Calculations on Li₂H₂AsCl in Pmm2 with PET-OMat-S (machine-learned potential) yield a lowest optical phonon at the zone centre (negative if imaginary) of -1789 cm⁻¹.
Calculations on NbPCl in P6̄m2 (P = 1.5 GPa) with vdW-DF-C09 yield a volume of 18 Å³ per atom.
Calculations on CoRh2O4 in Fd-3m (at 4 GPa) with DFT (PBE) yield a net magnetic moment of 0.4 μB per atom.
With PET-OMAD-S (machine-learned potential), we obtain for Sn3Si in P-4m2 a volume of 31 Å³ per atom.
With DFT (PBEsol), we obtain for Ru3Ni in Pmmm a density of states within about 0.2 eV of the Fermi level of 1.207 states/eV per atom and a mean Fermi velocity of 3.789 10⁵ m/s.
Calculations on a 2D sheet of ordered MoS₀.₅Se₁.₅ (uniaxial Δa/a0 = +4% at fixed transverse dimensions, with a the shortest lattice vector) with DFT (PBE) (remark: doubtful) yield an electron affinity of 4.1 eV.
With DFT (PBE), we obtain for FeI₃O₉ in P6₃ (uniaxial [0001] strain of +2.4%) (remark: not the ground state) a lattice constant a of 9.286 Å, a lattice constant c of 5.540 Å, a density of 4.661 g/cm³, a mean distance to the nearest neighbour of 1.851 Å, a shortest distance from O to its first shell of neighbours of 1.801 Å and a longest distance from O to its first shell of neighbours of 2.042 Å. When unstrained FeI3O9 (phase not stated) is measured, the density is 4.8 g/cm³ (293 K).
With DFT (LDA), we obtain for Sr₂SnTiO₆ in Amm2 a computed band gap of 2.2 eV.
Calculations on WMo3O12 in Pm with vdW-DF-cx yield a computed band gap of 1.3 eV.
With DFT (LDA), we obtain for nickel monoaluminide (NiAl) in R3̄m (with the lattice vectors of NiPt) a density of states within about 0.2 eV of the Fermi level of 0.500 states/eV per atom, a mean Fermi velocity of 5.263 10⁵ m/s and a largest spin moment on one atom of 0.000 μB.
Calculations on Ag₂PdO₂ in Immm (P = 8 GPa) with DFT (PBE) yield a volume of 13 Å³ per atom. Experiment gives Ag2PdO2 (Immm) at ambient pressure a volume of 13.56 Å³/atom (diffraction).
With GW (G0W0@PBE), we obtain for MgZnO2 in P4/mmm (+1.5% biaxial strain in the (001) plane, other dimensions held) a computed smallest direct gap of 4.259 eV. Experimentally, MgZnO2 (alloy, P63mc) has a band gap of 4.5 eV (film).
Calculations on Al4AsSb3 in R3m (+1% biaxial strain in the (0001) plane) with DFT (PBEsol) yield a mean electron effective mass of 0.10 electron masses.
Calculations on Mg₅Zn in P2/m with LAK yield a computed band gap of 0.0 eV.
With DFT (PBEsol), we obtain for Sr₂PbHfO₆ in P4/mmm a density of 7.588 g/cm³, a lattice constant a of 4.162 Å, a lattice constant c of 8.299 Å and a mean distance from the Hf site to its 6 nearest neighbours of 2.061 Å.
Calculations on TiMoAl4 in F222 with EAM (force field) yield a volume of 17 Å³ per atom.
Calculations on Ta₃TiSi₈ in C222 (uniaxial [010] strain of -2.4%) with DFT (r2SCAN) yield a lattice constant a of 8.469 Å, a lattice constant b of 8.411 Å, a lattice constant c of 4.804 Å, a density of 7.913 g/cm³, a mean distance to the nearest neighbour of 2.493 Å and a shortest distance from Si to its first shell of neighbours of 2.455 Å.
Calculations on ScAs in Fm-3m (on the lattice of ScP) with DFT (PBE) yield a mean distance to the nearest neighbour of 2.655 Å and a mean distance from the As site to its 6 nearest neighbours of 2.655 Å.
With DFT (PBEsol), we obtain for beta-zinc metaphosphate (uniaxial [010] strain of +0.5%) a longest distance from P to its first shell of neighbours of 1.615 Å and a mean transverse strain of -0.098 %.
Calculations on V₂NbMo₂C₅ in I4/mmm with PET-MAD-S 1.6 (machine-learned potential) yield a shear modulus (Hill average) of 137.7 GPa, a Young's modulus (Hill average) of 351.4 GPa, an elastic constant C11 of 425.9 GPa, an elastic constant C12 of 252.8 GPa, an elastic constant C13 of 107.9 GPa and an elastic constant C33 of 563.3 GPa.
With DFT (PBE), we obtain for CdMg3S2Se2 in P3m1 (at 8 GPa) a shear modulus (Hill average) of 10.29 GPa, a Young's modulus (Hill average) of 29.61 GPa, an elastic constant C11 of 96.63 GPa, an elastic constant C12 of 77.11 GPa and an elastic constant C13 of 67.66 GPa.
With r2SCAN+rVV10, we obtain for a sheet of PdNb2Te6 (+1.5% biaxial strain in its plane) a work function of 5.0 eV.
Calculations on ScLuTa2O8 in P2 with MACE-MPA-0 (machine-learned potential) yield a bulk modulus of 159 GPa.
With MACE-MPA-0 (machine-learned potential), we obtain for CoNi₄Si₁₀ in I4/m (ε_biax = -2% in the (001) plane) a volume of 13 Å³ per atom.
With SevenNet-l3i5 (machine-learned potential), we obtain for KBiF₄ in Cmmm (remark: without LO-TO splitting) a highest zone-center phonon frequency of 446 cm⁻¹.
Calculations on HgZnS2 in P3m1 with hybrid DFT (HSE06) yield a computed smallest direct gap of 1.369 eV.
Calculations on SnPbSi in C2/m with DFT (PBE) yield a density of states within about 0.2 eV of the Fermi level of 0.395 states/eV per atom.
With BLYP, we obtain for VNb₂TaO₈ in P2/m (+2% axial strain along [100] at fixed cross-section) (remark: doubtful) a density of states within about 0.4 eV of the Fermi level of 0.428 states/eV per atom, a spin polarisation near the Fermi level of 33.11 % and a largest spin moment on one atom of 1.895 μB.
With DFT (LDA), we obtain for a 2D sheet of PbSn₃O₄ (uniaxial strain of +2.4% parallel to the shortest primitive vector) (remark: doubtful) an ionization potential of 4.9 eV.
Calculations on HfZr₂TiO₈ in Pm (ε_biax = -0.75% in the (100) plane) with DFT (PBEsol) yield a computed band gap of 3.1 eV.
With DFT (r2SCAN), we obtain for Mn in Im-3m (remark: not the ground state) a largest spin moment on one atom of 1.125 μB. When Mn (α (A12), I-43m) is measured, the ordered moment is 0.5 μB (for Mn, 24g1 site).
With PET-OMat-S (machine-learned potential), we obtain for ordered CdTe₀.₇₅Se₀.₂₅ in R3m a formation energy of -0.3 eV per atom.